DFT results

Within HSE06 hybrid DFT, Pu2Pt2Pb in P4/mbm, no. 127 is found to have a mean atomic volume of 24 Å³ per atom.
FrKGaAgCl6 in F-43m, no. 216 was studied in DFT (PBEsol), where its mean atomic volume equals 26 Å³ per atom.
hexagonal tungsten carbide in P-6m2, no. 187 was studied in DFT-LDA, where its mean atomic volume equals 10 Å³ per atom. In the lab, it shows a volume of 10.38 Å³/atom (300 K, diffraction).
Co4Cu5Ni in P2/m, no. 10 (ε_[100] = +0.8%, uniaxial) was studied in r2SCAN meta-GGA, where its mean atomic volume equals 11 Å³ per atom.
YLuCl2Br4 in C2, no. 5 (+0.75% (001) biaxial strain) was studied in r2SCAN+D3(BJ), where its mean atomic volume equals 33 Å³ per atom.
Mg3Sn3Se2Te4 in C2/m, no. 12 (ε_[001] = +3%, uniaxial) was studied in MACE-MPA-0 (machine-learned potential), where its mean atomic volume equals 29 Å³ per atom.
Sc4ZrCd5 in P4/mmm, no. 123 was studied in DFT (PBEsol), where its mean atomic volume equals 21 Å³ per atom.
Within SCAN, TaCoPtAl in F-43m, no. 216 is found to have a mean atomic volume of 14 Å³ per atom.
Within DFT (PBEsol), Sc3Rh2Pt in P4/mmm, no. 123 (-2% (001) biaxial strain) (remark: doubtful: the k-mesh, or the interpolation on it, may be too coarse) is found to have a mean atomic volume of 16 Å³ per atom.
wolframite-type indium vanadate was studied in DFT (PBEsol), where its mean atomic volume equals 11 Å³ per atom. When InVO4 (Cmcm) is measured, the volume is 13.53 Å³/atom (diffraction).
potassium oxide (K2O) in P4_2/mnm, no. 136 was studied in MACE-MPA-0 (machine-learned potential), where its mean atomic volume equals 27 Å³ per atom. Measurements on K2O (Fm-3m) find a volume of 22.22 Å³/atom (diffraction).
Within vdW-DF-C09, Pb2LaTaO6 in R-3, no. 148 is found to have a mean atomic volume of 15 Å³ per atom.
Within MACE-MPA-0 (machine-learned potential), Fe6PtPd in Cm, no. 8 is found to have a mean atomic volume of 13 Å³ per atom.
C16H11BrO in P2_1/c, no. 14 (P = 3 GPa) was studied in r2SCAN+D3(BJ)-ATM, where its mean atomic volume equals 9 Å³ per atom. When C16H11BrO (P21/c) at ambient pressure is measured, the volume is 10.64 Å³/atom (153 K, diffraction).
Ta2NbB6 in R-3m, no. 166 was studied in DFT (PBEsol), where its mean atomic volume equals 9 Å³ per atom.
Within r2SCAN meta-GGA, ZrPtAu7 in Imm2 is found to have a mean atomic volume of 18 Å³ per atom.